DFT results

Crystal & Space group & Method & Calculated bandgap energy [eV] & expt. \\
\hline
BaMnPF & P4/nmm & DFT-HSE06 & 1.92 & - \\
C$_{22}$H$_{18}$Ag$_{4}$N$_{4}$O$_{8}$ & P$\bar{1}$ & DFT-HSE06 & 3.07 & - \\
Sr$_{2}$Mg$_{3}$InSn$_{4}$ & P$\bar{4}$m2 & DFT-r2SCAN & 0.00 & - \\
Ta$_{2}$O$_{5}$ & Cmcm & DFT-HSE06 & 4.67 & Ta2O5 (Amm2): band gap = 4.0 eV (powder, diffuse reflectance) \\
K$_{2}$Tl$_{2}$OsO$_{6}$ & C2/m & DFT-HSE06 & 0.90 & - \\
FrBiS$_{2}$ & R$\bar{3}$m & DFT-HSE06 & 1.86 & - \\
Fe$_{3}$Rh$_{2}$Pt$_{3}$ & Immm & DFT-HSE06 & 0.00 & - \\
RbAmTe$_{4}$ & P4/nbm & DFT-HSE06 & 0.00 & - \\
Ba$_{4}$Ge$_{2}$O & P2$_{1}$/m & DFT-HSE06 & 0.00 & - \\
NbCrIr$_{2}$ & P4/mmm & DFT-r2SCAN & 0.00 & - \\
MnPSe3 & R-3 & DFT-HSE06 & 2.42 & band gap = 2.29 eV (295 K, optical transmission) \\
NH$_{4}$NbO(C$_{2}$O$_{4}$)$_{2}$·4H$_{2}$O & P2$_{1}$/m & DFT-HSE06 & 5.19 & - \\